DFT results

Compound, Space group, Case, measured, Theory, Volume [Å3/atom]
NbNiSn, F-43m, at 3 GPa, -, HSE12s, 17.1
BaSrMgB2S6, Cm, -2% biaxial strain in the (100) plane, -, DFT (r2SCAN), 21.4
TiS2, Pca21, -, TiS2 (C2/m): volume = 39.12 Å³/atom (diffraction), AM05, 16.7
magnesite (MgCO3), R-3c, -, volume = 9.30 Å³/atom (diffraction), DFT (LDA), 8.9
K3H2F, Immm, at 3 GPa, -, hybrid DFT (HSE06), 18.9
MoS3, Imma, -, -, hybrid DFT (HSE06), 18.9
Zr2TaN3, Immm, -, -, MACE-MPA-0 (machine-learned potential), 11.7
BiInO3, Cm, -, BiInO3 (Pna21): volume = 13.99 Å³/atom (diffraction), r²SCANh+SOC, 16.1
Ga3AlAs3Bi, R3m, -, -, hybrid DFT (HSE06), 25.0
TiRu, Pnma, -, TiRu (Pm-3m): volume = 14.42 Å³/atom (diffraction), DFT (r2SCAN), 14.9
CsO4Br, I41/amd, -, volume = 20.42 Å³/atom (diffraction), SevenNet-0+D3(BJ) (machine-learned potential), 20.7
RbBrF2, P6_3/mmc, -2% biaxial strain in the (0001) plane, -, SevenNet-0 (machine-learned potential), 27.3
W2Cr3Mo, Amm2, -, -, hybrid DFT (HSE06), 13.5
LaNi3Zn2, P6/mmm, -, -, DFT (r2SCAN), 15.2
Cu2NiPt, P4/mmm, -, -, DFT (LDA), 11.8
CMo2, P-3m1, -0.75% biaxial strain in the (10-10) plane, -, WC, 12.3
MgPt2In, P4/mmm, -, -, PET-MAD-S 1.6 (machine-learned potential), 16.7
Hf2N2S, P6_3/mmc, -, -, PET-OMAD-S (machine-learned potential), 13.9
Ge2TeS2, Cc, -, -, hybrid DFT (HSE06), 35.9
ordered Ta0.5Nb2.5Si, P-4m2, -, -, AM05, 16.1
ZnGa2O4 spinel, -, -, -, AM05, 10.5
PtSeSO8, Cm, -, -, rVV10, 13.9
BaZrO3, I4/mcm, -, BaZrO3 (Pm-3m): volume = 14.73 Å³/atom (diffraction), PET-OMat-S+D3(BJ) (machine-learned potential), 14.9
Ba2Ir2CuRhB4, C222, -, -, SCAN+rVV10, 16.9